Simulation summary

crystal & symmetry & system & lab value & theory & remark & calculated minimum vertical band gap [eV] \\
\hline
BaPbHf2O6 & P4/mmm & - & - & HSE06@PBE & - & 4.817 \\
O4 Si1 Zr1 & I-4m2 & - & - & HSE06@PBE & - & 5.371 \\
beta-quartz SiO2 & - & [0001] axis strained uniaxially by -1% & unstrained SiO2 (P42/mnm): optical gap 8.75 eV (single crystal, 290 K, optical absorption threshold) & DFT (PBEsol) & - & 5.791 \\
β-InSe & P63/mmc & -4.5% biaxial strain in the (0001) plane & unstrained InSe (P63/mmc): band gap 1.34 eV (single crystal, 17 K, optical absorption edge) & PBE+D3(BJ) & - & 1.132 \\
antipolar orthorhombic HfO2 & - & - & HfO2 (phase not stated): smallest direct gap 5.9 eV & DFT (PBEsol) & - & 3.924 \\
In1 K1 O6 Ta1 Y1 & P4mm & - & - & PBE+D3(BJ) & - & 2.701 \\
F2 Ge1 & P212121 & - & - & HSE06@PBE & - & 5.526 \\
As2 Ge2 Te5 & P-3m1 & +1% (0001) biaxial strain & - & rev-vdW-DF2 & - & 0.348 \\
ordered MgBr1.5I0.5 & P3m1 & - & - & GW (G0W0@LDA) & - & 4.709 \\
willemite-II Si3N4 & I-43d & - & Si3N4 (cubic spinel, Fd-3m): band gap 4.8 eV (powder, soft X-ray absorption and emission spectroscopy) & HSE03 & - & 5.449 \\
t-ZrO2 & - & - & ZrO2 (tetragonal, P42/nmc): smallest direct gap 5.87 eV (film, nanostructure, 5 nm layers in Al2O3 nanolaminate, Al2O3 absorption subtracted, optical transmission and reflection) & HSE03 & - & 5.546 \\
Al1 B3 N4 & Imm2 & under 3 GPa pressure & - & r²SCAN+D3(BJ) & - & 3.564 \\
ordered W0.5Mo0.5O3 & P21/m & +2.25% (001) biaxial strain & - & DFT-LDA & - & 2.268 \\
ordered Si0.5Ge2.5N4 & Pm & +1.5% (010) biaxial strain & - & BLYP & - & 2.272 \\
zinc-blende CdTe & F-43m & +3.6% uniaxial strain along [001], other dimensions held & unstrained CdTe (zinc blende, F-43m): band gap 1.5 eV & AM05 & - & 0.537 \\
ordered Mg0.5Cd0.5S0.25Te0.75 & Pmm2 & - & - & DFT (PBEsol) & - & 1.088 \\
Rb2AgAsO4 & P21/m & - & - & HSE06@PBE & - & 3.211 \\
Hf1 S1 Se1 & P2/m & - & - & GW (G0W0@LDA) & - & 1.199 \\
ordered GaSe0.25S0.75 & Pm & - & - & GW (G0W0@PBE) & - & 2.889 \\
51R-SiC & - & - & SiC (3C, F-43m): smallest direct gap 6.0 eV (298 K) & DFT (PBEsol) & - & 2.981 \\
ordered Ba0.5Sr0.5HfO3 & Cmmm & - & - & LAK & - & 4.623 \\
Cd1 Pb1 Se1 Te1 & P3m1 & - & - & HSE06 hybrid DFT & - & 2.007 \\
W4Se5Te3 & Cm & +1.6% biaxial strain in the (100) plane, other dimensions held & - & PBE+D3(BJ) & - & 0.741 \\
ordered Hf0.25Zr0.25Ti0.5O2 & P422 & - & - & HSE06 hybrid DFT & - & 4.673 \\
ordered MgSn0.5Si0.5Sb2 & I-4 & - & - & PBE0 & - & 2.037 \\
ordered Hf0.5Zr0.5O2 & Pmmn & - & - & r²SCAN+rVV10 & - & 4.775 \\
ordered Mg0.5Zn0.5Cl2 & C2/m & - & - & HSE06@PBE & - & 5.913 \\
ZnS & P3m1 & - & ZnS (zincblende, F-43m): band gap 3.54 eV (300 K, direct) & HSE06@PBE & - & 3.172 \\
Cd2 Hg1 S2 Se1 & P3m1 & - & - & DFT (PBE) & doubtful: the gap is so narrow that the bands may be crossed or inverted & 0.092 \\
Bi3 Ge1 Sb1 Te7 & P3m1 & -0.75% (0001) biaxial strain & - & HSE06@PBE & - & 0.625 \\
calcium-ferrite-type CaCo2O4 & - & uniaxial strain ∥ [100]: +1%, transverse dimensions constant & - & HSE06 hybrid DFT & - & 3.479 \\
ZrTi3O8 & Cm & +2.4% biaxial strain in the (100) plane, other dimensions held & - & GFN1-xTB (tight binding) & - & 2.097 \\